Calculated properties

When Ru4CoAl5 in P4/mmm is calculated with r2SCAN, the formation energy is -0.69 eV/atom.
When Ca1 Se2 Y1 in R-3m is calculated with r2SCAN, the density of states within about 0.2 eV of the Fermi level is 0.364 states/eV per atom, the mean Fermi velocity is 6.350 10⁵ m/s, the shear modulus (Hill average) is 42.38 GPa, the Young's modulus (Hill average) is 104.9 GPa, the elastic constant C11 is 120.7 GPa and the elastic constant C12 is 32.93 GPa.
When Ba2 Mn1 O6 W1 in C2/m (on the lattice of Sr2MnWO6) is calculated with HSE06, the largest spin moment on one atom is 4.345 μB. Measurements on Ba2 Mn1 O6 W1 (Fm-3m) find an ordered moment of 4.5 μB (for Mn, give or take 0.1, at 2 K, by neutron diffraction, on a powder).
When GeSn6C in R3m (at 2 GPa) is calculated with r2SCAN, the change in volume is -3.931 %.
When Ag1 O6 Sr2 W1 in C2/m (+2.4% uniaxial strain along [001]) is calculated with r2SCAN, the longest distance from Sr to its first shell of neighbours is 2.855 Å and the mean transverse strain is -1.113 %.
We ran PBEsol+DMFT on CrCo6Sn in P4/mmm and found that its largest lasting moment of a d shell in the paramagnet is 0.374 μB, its largest instantaneous moment of a d shell is 2.043 μB and its mass enhancement of the quasiparticles is 1.677.
When Mg1 O6 Si2 Sn1 in R-3 is calculated with rev-vdW-DF2, the calculated band gap is 2.47 eV.
We ran HSE06+BSE on Br3 Cs2 Tl1 in Immm and found that its binding energy of the lowest direct exciton is 1.041 eV, its energy of the lowest bright exciton is 3.618 eV and its refractive index at 589 nm with excitons is 2.073.
We ran r2SCAN on Ag2CuPS4 in C2 and found that its volume is 19.9 Å³/atom.
When Ca3 Ge1 O5 in P-43m (-1.5% biaxial strain in the (001) plane) is calculated with SevenNet-l3i5+D3(BJ) (machine-learned potential), the volume is 14.2 Å³/atom.
When C1 F1 K1 O3 Sr1 in P-6m2 (-3% biaxial strain in the (0001) plane, other dimensions held) is calculated with HSE06@PBE, the calculated smallest direct gap is 6.143 eV. In the lab, unstrained C1 F1 K1 O3 Sr1 (P-6m2) shows an optical gap of 6.36 eV (single crystal, UV transmission cut-off wavelength).
We ran BEEF-vdW on Mn4Ru8SbAs3 in Pm-3m (-0.75% uniaxial strain along [001]) and found that its density of states within about 0.4 eV of the Fermi level is 0.606 states/eV per atom, its spin polarisation near the Fermi level is 82.45 %, its largest spin moment on one atom is 3.495 μB, its energy relative to the unstrained cell is 0.541 meV/atom and its uniaxial stress, positive in tension is -1.582 GPa.
When Cd5 Hg1 S1 Se5 in P3m1 is calculated with PBEsol, the bulk modulus is 53 GPa.
We ran HSE06 on La2 Mn4 Sn4 Y1 in Immm (at 4 GPa) (remark: not the ground state) and found that its density of states within about 0.4 eV of the Fermi level is 0.515 states/eV per atom, its spin polarisation near the Fermi level is -61.78 % and its largest spin moment on one atom is 4.348 μB.
When C₂HCl₅ in Pnma (at 1.5 GPa) is calculated with r2SCAN+D3(BJ), the volume is 19.0 Å³/atom.
When F6 S2 Si1 Zn3 in P-3m1 is calculated with MS0 (remark: doubtful: it includes the strain energy of another functional's geometry), the formation energy is -1.91 eV/atom.
When Ag3 In5 in Pmmm is calculated with r2SCAN, the density of states within about 0.2 eV of the Fermi level is 0.330 states/eV per atom.
We ran M06-SX on Pb2 Se3 in C2/c (on the lattice of Pb2Te3) and found that its calculated band gap is 1.37 eV.
We ran PBEsol on Ca4ZnTe4S in Immm and found that its volume is 28.1 Å³/atom.
We ran PBEsol on InGa3B3As7 in R3m and found that its calculated band gap is 0.00 eV.
When Ca3 O1 Si1 in Pnma is calculated with HSE06, the formation energy is -1.52 eV/atom.
When Bi1 Br3 in P2₁/c (+1% uniaxial strain along [010]) is calculated with vdW-DF2, the mean electron effective mass is 0.66 m_e.
We ran r2SCAN on Al2 Au6 Cu1 in C2/m (+2.4% biaxial strain in the (001) plane) and found that its volume is 16.7 Å³/atom.
We ran PET-OMat-S (machine-learned potential) on PdNi4Cu4In3 in P3m1 (remark: without LO-TO splitting) and found that its highest zone-center phonon frequency is 233 cm-1.
We ran r2SCAN on Zr3TiBi4 in P3m1 and found that its volume is 26.0 Å³/atom.
When Hf1 Pt1 Se4 in P1 is calculated with rev-vdW-DF2, the volume is 23.6 Å³/atom.
We ran r2SCAN on Lu4 N4 Pd1 Pt1 in Cmmm and found that its density of states within about 0.2 eV of the Fermi level is 0.071 states/eV per atom.
We ran optB88-vdW on Pd3V2S8 in P-3m1 (remark: doubtful: it includes the strain energy of another functional's geometry) and found that its formation energy is -0.75 eV/atom.
We ran r2SCAN+rVV10 on Cd₂NiC₁₀N₄O₈H₁₄Cl₄ in P-1 and found that its formation energy is -0.70 eV/atom.
When Al2 Pt3 Rh3 in Pmmm is calculated with PBEsol, the bulk modulus is 250 GPa.
When Co1 O6 Pb2 Te1 in R-3 (+3.6% uniaxial strain along [0001]) is calculated with PBEsol+SOC, the net magnetic moment is 0.30 μB/atom.
When Co1 Ni7 in R-3m (on the lattice of Mn7Co) is calculated with LDA (remark: doubtful: a control may not isolate what it is meant to, or may not be quite as described), the density of states within about 0.2 eV of the Fermi level is 2.160 states/eV per atom, the spin polarisation near the Fermi level is -78.66 % and the largest spin moment on one atom is 1.927 μB.